* Sr3Ta5O15 in P4/mbm, no. 127: r2SCAN meta-GGA average volume per atom 13.3 A^3/atom
* Y2V4Ga3C3 in C2/c, no. 15: r2SCAN meta-GGA average volume per atom 13.9 A^3/atom
* Na2CuHgF6 in P21/c, no. 14: r2SCAN meta-GGA average volume per atom 13.5 A^3/atom
* Au6Zn6Ga in P6/mmm, no. 191: r2SCAN meta-GGA average volume per atom 16.4 A^3/atom
* RbLiNpO3 in Cmcm, no. 63: r2SCAN meta-GGA average volume per atom 16.3 A^3/atom
* Er2Cu2O5 in Pna21, no. 33: r2SCAN+U average volume per atom 12.7 A^3/atom; vs expt.: volume 12.95 Å³/atom (diffraction)
* Sc5Zn4Al in P4/mmm, no. 123: r2SCAN meta-GGA average volume per atom 18.6 A^3/atom
* GaS2BrO8 in C2/m, no. 12: r2SCAN meta-GGA average volume per atom 14.8 A^3/atom